Simulation summary

tetragonal WSiC₂ (P4̄m2) / SevenNet-0 (machine-learned potential) / polycrystalline shear modulus in the Voigt-Reuss-Hill approximation 45.34 GPa / Young's modulus (Voigt–Reuss–Hill average) 127.9 GPa / elastic constant C11 377.4 GPa / elastic constant C12 124.1 GPa / elastic constant C13 212.6 GPa / elastic constant C33 284.6 GPa
hexagonal NbC (P6̄m2) / optB88-vdW (remark: without LO-TO splitting) / maximum zone-center phonon frequency (no LO-TO splitting) 477 cm⁻¹ [experiment: NbC (Fm-3m): zone-centre TO phonon = 17 THz (zone-centre optical mode, TO and LO not distinguished)]
orthorhombic W₂TaTi (Cmm2) / DFT-PBEsol / E_f 0.00 eV/atom
InAlSb2 (P3m1) / DFT-PBEsol / volume 31.8 A^3/atom
NbW2CN2 (P-6m2) / DFT-PBE / volume 10.6 A^3/atom
B2 RuAl (Pm-3m), at 10 GPa / DFT-PBEsol / bulk resistivity at room temperature 5.8 uOhm cm [experiment: RuAl (Pm-3m) at ambient pressure: resistivity = 14.3 μΩ cm (polycrystal, 300 K, van der Pauw)]
rock-salt HfC (Fm-3m) / LDA+SOC / density of electronic states g(E) within roughly 0.2 eV on either side of the Fermi level 0.135 states/eV per atom
3C-SiC (F-43m) / DFT (LDA) / calculated band-gap energy 1.29 eV [experiment: band gap = 2.2 eV (3C, 298 K)]
rhombohedral AlTi₂B₆ (R3̄m) / PET-OMAD-S (machine-learned potential) / polycrystalline shear modulus in the Voigt-Reuss-Hill approximation 204.7 GPa / Young's modulus (Voigt–Reuss–Hill average) 472.8 GPa / frequency of the highest optical mode at Γ in the computed cell 944.6 cm⁻¹ / mixing enthalpy with respect to P6/mmm TiB₂ and P6/mmm AlB₂ 11.80 meV atom⁻¹ / VRH Poisson's ratio 0.155 / polycrystalline P-wave velocity 11.03 km/s
cubic InAu₂Sc (Fm3̄m) / MS2 / density of electronic states g(E) within roughly 0.2 eV on either side of the Fermi level 0.424 states/eV per atom / mean Fermi velocity ⟨v_F⟩ 7.569 10⁵ m/s
cubic FeNbAs (F4̄3m) / DFT-PBEsol / n_avg (long-wavelength limit, mean over directions) 4.782 / birefringence Δn (n_e − n_o) 0.000
tetragonal Al₂InPAs₂ (I4̄m2) / DFT-r2SCAN / volume 23.7 A^3/atom